Calculated properties

crystal & symmetry & system & method & remark & result & experiment \\
\hline
(11$\bar{2}$0)-oriented Mg$_{3}$HgSTe$_{3}$ surface & P3m1 & t$_{film}$ = 4.5 Å & GGA-PBEsol & - & computed smallest direct gap 2.408 eV & - \\
alpha-titanium(III) chloride & - & - & rev-vdW-DF2 & - & largest spin moment on one atom 0.833 μB & - \\
(110)-oriented NaAgO surface & I4/mmm & t$_{film}$ = 19.9 Å & PBE+D3 & - & ionization potential 3.80 eV & - \\
(001)-oriented clinopyroxene magnesium metagermanate surface & C2/c & t$_{film}$ = 10.3 Å & GGA-PBEsol & doubtful: it includes the strain energy of another functional's geometry & surface energy 1.26 J/m2 & - \\
HfTi$_{3}$O$_{8}$ & Immm & neutral Ti monovacancy (site 2 of 2), 36 atoms/cell & GGA-PBE & doubtful: the cell, or its vacuum, may be too small for this result & mean outward shift of the defect site's first shell of neighbours 0.212 Å; largest shift of a host atom 0.219 Å & - \\
Ta$_{3}$NbSi$_{4}$C$_{8}$ & I$\bar{4}$m2 & neutral Si on the Ta site (site 2 of 2), 32 atoms/cell & GGA-PBEsol & - & mean outward shift of the defect site's first shell of neighbours -0.139 Å; largest shift of a host atom 0.140 Å & - \\
(11$\bar{2}$0)-oriented magnesium peroxide surface & R$\bar{3}$m & t$_{film}$ = 6.3 Å & HSE06@PBE & - & computed smallest direct gap 4.448 eV & MgO2 (Pa-3): optical gap 4.41 eV (nanostructure, UV-Vis absorption) \\
Cd$_{2}$In$_{2}$O$_{5}$ & P$\bar{3}$m1 & 2D sheet, layer number N = 1 & HSE06@PBE & - & electron affinity 6.96 eV & - \\
Ge$_{3}$H & - & 2D sheet, outermost H replaced by F & HSE06 hybrid DFT & - & computed smallest direct gap 0.939 eV & - \\
WSSe & P$\bar{3}$m1 & - & vdW-DF-cx & doubtful: it includes the strain energy of another functional's geometry & formation energy -0.76 eV/atom & - \\
(001)-oriented Pt$_{3}$Pd$_{2}$ surface & C2/m & t$_{film}$ = 13.1 Å & GGA-PBEsol & - & surface energy 2.03 J/m2 & - \\
(11$\bar{2}$0)-oriented SrMn$_{2}$P$_{2}$ surface & P$\bar{3}$m1 & t$_{film}$ = 3.8 Å & GGA-PBEsol & - & surface energy 1.16 J/m2 & - \\
In$_{2}$AlSb$_{2}$As & P3m1 & - & GGA-PBEsol & - & formation energy -0.12 eV/atom & - \\
(110)-oriented AlInN$_{2}$ surface & P4/mmm & t$_{film}$ = 8.8 Å & MACE-MPA-0 (machine-learned potential) & - & surface energy 0.47 J/m2 & - \\
(010)-oriented CrVP$_{2}$ surface & Imm2 & t$_{film}$ = 9.4 Å & WC & doubtful & work function 4.80 eV & - \\
NbWO4 & P-6m2 & - & r2SCAN meta-GGA & doubtful & density of states within about 0.4 eV of the Fermi level 0.326 states/eV per atom & - \\